Simulation summary

According to PBE, MgZnSe<sub>2</sub> (space group No. 186) ((0001)-plane biaxial strain: +1.2%) has a strain along the (0001) plane normal of -0.881 %. At the MACE-MPA-0 (machine-learned potential) level, Sn3Si (space group R3m) shows a formation energy per atom of 0.11 eV atom⁻¹. According to r²SCAN, In<sub>3</sub>As<sub>2</sub>Sb (space group No. 156) has a V/N of 30.7 Å³ per atom. At the PBE level, Ti<sub>3</sub>SnO<sub>8</sub> (space group No. 12) (ε<sub>biax</sub> = +2.4% in the (001) plane, all other strains zero) shows an electron band mass of 0.72 m_e. At the LDA level, zinc-blende GeC (space group F-43m) shows a V/N of 11.4 Å³ per atom. At the PBEsol level, SrMg<sub>2</sub>Bi<sub>2</sub> (space group No. 164) shows a V/N of 31.3 Å³ per atom. At the LDA level, SrMnPbBi (space group I4/mmm) (remark: not the ground state) shows an electronic density of states near the Fermi level (within about 0.2 eV) of 0.912 states/eV per atom, a spin polarization P close to the Fermi level of -22.68 % and a highest spin moment of any atom of 3.613 μB. According to PET-OMAD-S (machine-learned potential), a sheet of CuSnO2 (+1.6% biaxial strain in its plane) has an energy difference ΔE with respect to the unstrained lattice of 5.827 meV atom⁻¹ and a mean normal membrane stress (tension positive) of 1.573 N/m. At the LDA level, CdMnS<sub>2</sub> (space group No. 8) (remark: doubtful) shows a direction-averaged hole mass m<sub>h</sub> (harmonic mean) of 1.147 m_e. At the PBEsol level, Cd<sub>4</sub>HgTe<sub>5</sub> (space group No. 160) ((0001)-plane biaxial strain: +0.8%) shows a strain along the (0001) plane normal of -0.660 %. According to r²SCAN, NaLiGa<sub>2</sub>Se<sub>4</sub> (space group No. 20) has a V/N of 25.9 Å³ per atom. According to PBEsol0, AlGaP<sub>2</sub>S<sub>8</sub> (space group No. 5) has a calculated bandgap energy of 3.65 eV. At the PBEsol level, La<sub>2</sub>TiNiO<sub>6</sub> (space group No. 123) shows a formation energy per atom of -2.90 eV atom⁻¹. According to LDA, a 2D slab of SnBiSbTe<sub>4</sub> has an EA of 4.51 eV. At the r2SCAN+rVV10 level, MnSbTe<sub>3</sub> (space group No. 12) shows a net magnetic moment μ of 0.00 μB per atom. At the PBEsol level, YNi<sub>2</sub>B<sub>2</sub>C (space group No. 139) shows a V/N of 10.6 Å³ per atom. At the LDA level, KLiTaNbSe<sub>6</sub> (space group No. 146) shows an electron band mass of 0.44 m_e. According to r2SCAN+rVV10, WMoS<sub>4</sub> (space group No. 187) ((0001)-plane biaxial strain: +2%) (remark: without LO-TO splitting) has an ω<sub>max</sub>(Γ) of 461 cm^-1. According to PBEsol, Sn<sub>2</sub>GeTe<sub>3</sub> (space group No. 164) ((11-20)-plane biaxial strain: +2%) has a calculated bandgap energy of 0.00 eV. According to PBE+SOC, A-type Y<sub>2</sub>O<sub>3</sub> has a direction-averaged hole mass m<sub>h</sub> (harmonic mean) of 0.906 m_e. At the PBE+D3(BJ) level, ZnSe (space group No. 181) shows a calculated bandgap energy of 0.62 eV. Experiment gives ZnSe (F-43m) a band gap of 2.71 eV (298 K). At the PET-OMat-S (machine-learned potential) level, Sc<sub>2</sub>AlGa<sub>3</sub>N<sub>6</sub> (space group No. 10) shows a formation energy per atom of -0.81 eV atom⁻¹. According to PBE+U, Sr<sub>6</sub>Mn<sub>2</sub>Mo<sub>3</sub>O<sub>18</sub> (space group No. 1) has a net magnetic moment μ of 0.28 μB per atom. At the PBE0@PBE level, GaS (space group No. 160) shows a calculated lowest direct bandgap of 3.157 eV. As measured, GaS (P63/mmc) has a smallest direct gap of 2.92 eV (modulated reflectance at room temperature). At the PBEsol level, Au<sub>2</sub>Ag (space group No. 194) shows a V/N of 17.1 Å³ per atom. At the PET-MAD-S 1.6 (machine-learned potential) level, CSi3 (space group P-4m2) (+4.5% shear strain between [100] and [001]) shows an energy difference ΔE with respect to the unstrained lattice of 10.55 meV atom⁻¹ and a shear stress τ of 5.131 GPa. According to r²SCAN, Cu<sub>2</sub>S (space group No. 224) (remark: doubtful) has a S-wave velocity of the polycrystalline material of 0.635 km/s and a θ<sub>D</sub> from the mean sound velocity of 80.01 K. In the lab, Cu2S (α, orthorhombic) shows a Debye temperature of 300 K. At the GFN1-xTB (tight binding) level, CV<sub>2</sub> (space group No. 164) ((0001)-plane biaxial strain: +0.75%) shows a lowest optical phonon frequency at Γ (imaginary shown as negative) of 147.3 cm^-1. According to PBE+SOC, a sheet of HfMoS4 has a work function φ of 6.19 eV. At the PET-OMat-S (machine-learned potential) level, TlGa<sub>2</sub>As<sub>3</sub> (space group No. 119) shows a lowest optical phonon frequency at Γ (imaginary shown as negative) of 36.98 cm^-1. At the r²SCAN level, GeSiO<sub>4</sub> (space group No. 82) (ε<sub>biax</sub> = +2.4% in the (110) plane, all other strains zero) shows an energy difference ΔE with respect to the unstrained lattice of 3.700 meV atom⁻¹ and a direction-averaged in-plane stress σ<sub>ip</sub> (positive for tension) of 1.920 GPa. According to PET-OMat-S (machine-learned potential), NaAgCl<sub>2</sub> (space group No. 166) has a formation energy per atom of -1.26 eV atom⁻¹.